[PET-OMat-S (machine-learned potential)] KGaBiH (potassium gallium bismuth hydride) [P3m1]: elastic constant C44 = 10.32 GPa, Poisson's ratio (Hill average) = 0.239, longitudinal speed of sound in a polycrystal = 2.781 km/s, transverse speed of sound in a polycrystal = 1.629 km/s, elastic Debye temperature = 178.7 K
[PET-OMat-S (machine-learned potential)] Mo-Ir-Rh-Cu compound Mo₄IrRhCu₂ [P4/mmm]: elastic constant C44 = 125.2 GPa, Poisson's ratio (Hill average) = 0.336
[PET-OMAD-S (machine-learned potential)] Ga₃N₂As [I4̄m2]: elastic constant C44 = 77.70 GPa, Poisson's ratio (Hill average) = 0.316, Vickers hardness (empirical estimate) = 7.812 GPa, longitudinal speed of sound in a polycrystal = 5.686 km/s, transverse speed of sound in a polycrystal = 2.951 km/s, elastic Debye temperature = 402.9 K
[SG4] Hg₂Be₄Se₃Te₃ [P3m1]: elastic constant C44 = 22.69 GPa, Poisson's ratio (Hill average) = 0.307, longitudinal speed of sound in a polycrystal = 3.784 km/s, transverse speed of sound in a polycrystal = 1.998 km/s, elastic Debye temperature = 233.8 K
[PET-OMat-S (machine-learned potential)] Ti3NbZn8 [P3m1]: elastic constant C44 = 58.68 GPa, Poisson's ratio (Hill average) = 0.259, longitudinal speed of sound in a polycrystal = 5.201 km/s, transverse speed of sound in a polycrystal = 2.968 km/s, elastic Debye temperature = 396.4 K
[EAM (force field)] Au4Ag [I4/m]: elastic constant C44 = 47.04 GPa, Poisson's ratio (Hill average) = 0.408, longitudinal speed of sound in a polycrystal = 3.351 km/s, transverse speed of sound in a polycrystal = 1.320 km/s, elastic Debye temperature = 173.7 K
[MACE-MPA-0 (machine-learned potential)] RbAgRuCl₆ (rubidium silver ruthenium chloride) [P312]: elastic constant C44 = 5.02 GPa, Poisson's ratio (Hill average) = 0.346, longitudinal speed of sound in a polycrystal = 2.344 km/s, transverse speed of sound in a polycrystal = 1.137 km/s, elastic Debye temperature = 119.7 K
[PET-MAD-S 1.6 (machine-learned potential)] Ru-Ag-Ga compound Ru₄AgGa₅ [P4/mmm]: elastic constant C44 = 60.28 GPa, Poisson's ratio (Hill average) = 0.306, longitudinal speed of sound in a polycrystal = 4.919 km/s, transverse speed of sound in a polycrystal = 2.601 km/s, elastic Debye temperature = 358.7 K
[PET-OMat-S (machine-learned potential)] V2Cr4C3N3 [P3m1]: elastic constant C44 = 234.4 GPa, Poisson's ratio (Hill average) = 0.208, longitudinal speed of sound in a polycrystal = 10.37 km/s, transverse speed of sound in a polycrystal = 6.294 km/s, elastic Debye temperature = 1021 K
[PET-OMat-S (machine-learned potential)] Ti-Ni compound TiNi₄ [R3̄m]: elastic constant C44 = 46.12 GPa, Poisson's ratio (Hill average) = 0.362, longitudinal speed of sound in a polycrystal = 5.425 km/s, transverse speed of sound in a polycrystal = 2.526 km/s, elastic Debye temperature = 372.1 K
[MACE-MPA-0 (machine-learned potential)] scheelite calcium tungsten oxide: elastic constant C44 = 14.43 GPa, Poisson's ratio (Hill average) = 0.413, longitudinal speed of sound in a polycrystal = 3.847 km/s, transverse speed of sound in a polycrystal = 1.480 km/s, elastic Debye temperature = 208.9 K [experimental value: C44 33.61 GPa (300 K, ultrasound velocities), Poisson's ratio 0.293 (tetragonal, 295 K, Hill average of single-crystal elastic constants), longitudinal speed of sound 4.697 km/s (tetragonal, 293 K, Hill average of single-crystal elastic constants), transverse speed of sound 2.466 km/s (tetragonal, 293 K, Hill average of single-crystal elastic constants), Debye temperature 349.1 K (tetragonal, 293 K, from elastic constants, Hill average of single-crystal elastic constants)]
[MACE-MPA-0 (machine-learned potential)] Cu-Ir compound Cu₃Ir₄ [I4/mmm]: elastic constant C44 = 130.8 GPa, Poisson's ratio (Hill average) = 0.289, longitudinal speed of sound in a polycrystal = 4.750 km/s, transverse speed of sound in a polycrystal = 2.586 km/s, elastic Debye temperature = 360.6 K
[PET-OMAD-S (machine-learned potential)] RbBeSb (rubidium beryllium antimonide) [P6₃/mmc]: elastic constant C44 = 15.97 GPa, Poisson's ratio (Hill average) = 0.190, longitudinal speed of sound in a polycrystal = 3.941 km/s, transverse speed of sound in a polycrystal = 2.438 km/s, elastic Debye temperature = 261.6 K
[MACE-MPA-0 (machine-learned potential)] Pb₄Sn₂SeTe₅ [P3m1]: elastic constant C44 = 26.09 GPa, Poisson's ratio (Hill average) = 0.279, longitudinal speed of sound in a polycrystal = 2.894 km/s, transverse speed of sound in a polycrystal = 1.603 km/s, elastic Debye temperature = 164.6 K
[EAM (force field)] ZrTa7 [P4/mmm]: elastic constant C44 = 78.06 GPa, Poisson's ratio (Hill average) = 0.342, longitudinal speed of sound in a polycrystal = 4.226 km/s, transverse speed of sound in a polycrystal = 2.073 km/s, elastic Debye temperature = 261.9 K
[SevenNet-0+D3(BJ) (machine-learned potential)] Cd₂InSbO₆ [R3]: elastic constant C44 = 58.18 GPa, Poisson's ratio (Hill average) = 0.328, longitudinal speed of sound in a polycrystal = 5.613 km/s, transverse speed of sound in a polycrystal = 2.841 km/s, elastic Debye temperature = 404.6 K
[DFT (PBEsol)] AuInGeS₄ [I4̄] (remark: doubtful): elastic constant C44 = -2.29 GPa
[PET-OMat-S (machine-learned potential)] Ti₂RuGe₂ (titanium ruthenium germanide) [P4/mbm]: elastic constant C44 = 87.02 GPa, Poisson's ratio (Hill average) = 0.284, longitudinal speed of sound in a polycrystal = 5.846 km/s, transverse speed of sound in a polycrystal = 3.209 km/s, elastic Debye temperature = 425.8 K
[PET-MAD-S 1.6 (machine-learned potential)] lithium aluminum disulfide (LiAlS₂) [R3m]: elastic constant C44 = 4.26 GPa, Poisson's ratio (Hill average) = 0.353
[SevenNet-0 (machine-learned potential)] MgAl₂SnO₆ (magnesium aluminum tin oxide) [P3̄m1]: elastic constant C44 = 21.92 GPa, Poisson's ratio (Hill average) = 0.217, longitudinal speed of sound in a polycrystal = 5.336 km/s, transverse speed of sound in a polycrystal = 3.208 km/s, elastic Debye temperature = 462.3 K
[PET-MAD-S 1.6 (machine-learned potential)] Hf-Ti-Nb-Sn compound HfTiNbSn [P4mm]: elastic constant C44 = 53.76 GPa, Poisson's ratio (Hill average) = 0.368, longitudinal speed of sound in a polycrystal = 4.194 km/s, transverse speed of sound in a polycrystal = 1.919 km/s, elastic Debye temperature = 238.7 K
[DFT (PBEsol)] ScTe₄ (scandium telluride) [P4/mcc]: elastic constant C44 = 11.81 GPa, Poisson's ratio (Hill average) = 0.226, longitudinal speed of sound in a polycrystal = 3.060 km/s, transverse speed of sound in a polycrystal = 1.821 km/s, elastic Debye temperature = 193.2 K
[EAM (force field)] Ta-Mo-Al-Ni compound Ta₂MoAl₈Ni [P3m1]: elastic constant C44 = 29.86 GPa, Poisson's ratio (Hill average) = 0.366, longitudinal speed of sound in a polycrystal = 4.922 km/s, transverse speed of sound in a polycrystal = 2.260 km/s, elastic Debye temperature = 298.5 K
[MACE-MPA-0 (machine-learned potential)] Ba₂TaGeO₆ [P4/mmm], using the Ba₂TaSnO₆ cell parameters: elastic constant C44 = 65.01 GPa, Poisson's ratio (Hill average) = 0.253, longitudinal speed of sound in a polycrystal = 5.083 km/s, transverse speed of sound in a polycrystal = 2.921 km/s, elastic Debye temperature = 391.3 K
[r2SCAN meta-GGA] In2Al4As3Bi3 [P3m1]: elastic constant C44 = 23.73 GPa, Poisson's ratio (Hill average) = 0.279, longitudinal speed of sound in a polycrystal = 3.941 km/s, transverse speed of sound in a polycrystal = 2.182 km/s, elastic Debye temperature = 235.0 K
[PET-OMat-S (machine-learned potential)] CrFe₆Ge₆ (chromium iron germanide) [P6/mmm]: elastic constant C44 = 72.18 GPa, Poisson's ratio (Hill average) = 0.249, longitudinal speed of sound in a polycrystal = 5.420 km/s, transverse speed of sound in a polycrystal = 3.132 km/s, elastic Debye temperature = 435.9 K
[PET-OMat-S (machine-learned potential)] V-Rh-Co compound V₂RhCo [P4/mmm]: elastic constant C44 = 108.4 GPa, Poisson's ratio (Hill average) = 0.341, longitudinal speed of sound in a polycrystal = 5.997 km/s, transverse speed of sound in a polycrystal = 2.948 km/s, elastic Debye temperature = 422.1 K
[PET-OMAD-S (machine-learned potential)] BAl₂N₂As [P3m1]: elastic constant C44 = 77.07 GPa, Poisson's ratio (Hill average) = 0.244, longitudinal speed of sound in a polycrystal = 8.599 km/s, transverse speed of sound in a polycrystal = 5.002 km/s, elastic Debye temperature = 728.0 K
[PET-MAD-S 1.6 (machine-learned potential)] KIn₃Sb₂Te₂ [P4̄m2] (remark: doubtful: the cell is unstable against strain in DFT): elastic constant C44 = 11.63 GPa, Poisson's ratio (Hill average) = 0.316, longitudinal speed of sound in a polycrystal = 3.143 km/s, transverse speed of sound in a polycrystal = 1.630 km/s, elastic Debye temperature = 159.5 K
[MACE-MPA-0 (machine-learned potential)] Ti₄AlC₂O [P6̄m2], using the Ti₄GaC₂O cell parameters: elastic constant C44 = 71.03 GPa, Poisson's ratio (Hill average) = 0.257, longitudinal speed of sound in a polycrystal = 7.759 km/s, transverse speed of sound in a polycrystal = 4.438 km/s, elastic Debye temperature = 643.8 K
[MACE-MPA-0 (machine-learned potential)] Zr₂FeSi₃ (zirconium iron silicide) [P6₃/mmc]: elastic constant C44 = 78.94 GPa, Poisson's ratio (Hill average) = 0.281, longitudinal speed of sound in a polycrystal = 6.773 km/s, transverse speed of sound in a polycrystal = 3.741 km/s, elastic Debye temperature = 507.6 K
[PET-OMAD-S (machine-learned potential)] Ti-Pd-Rh compound Ti₂PdRh₅ [I4/mmm]: elastic constant C44 = 164.5 GPa, Poisson's ratio (Hill average) = 0.269, longitudinal speed of sound in a polycrystal = 6.119 km/s, transverse speed of sound in a polycrystal = 3.438 km/s, elastic Debye temperature = 474.9 K